DFT results

Calculations on Sr3SSe2 in Immm with DFT (LDA) (remark: doubtful) yield an electron effective mass m* of 0.37 mₑ.
Calculations on SrMgAgSi2 in I-4m2 with DFT-PBEsol yield a V/N of 20.4 A^3/atom.
With DFT-PBEsol, we obtain for intermetallic Mn2CoAl in F-43m (-0.5% strain applied along the [001] axis) (remark: doubtful) a net magnetic moment μ of 0.50 Bohr magnetons per atom. Experiment gives unstrained Mn2CoAl (F-43m) a saturation moment per atom of 0.4875 μB (polycrystal, 5 K, SQUID).
Calculations on intermetallic Y3Ru2Cu in P4/mmm with PET-OMat-S (machine-learned potential) yield an elastic modulus C44 of 31.94 GPa, a Poisson's ratio (Voigt–Reuss–Hill average) of 0.326, a vL (polycrystal) of 4.352 km s⁻¹, a S-wave velocity of the polycrystalline material of 2.209 km s⁻¹ and a θD from elastic constants of 270.7 K.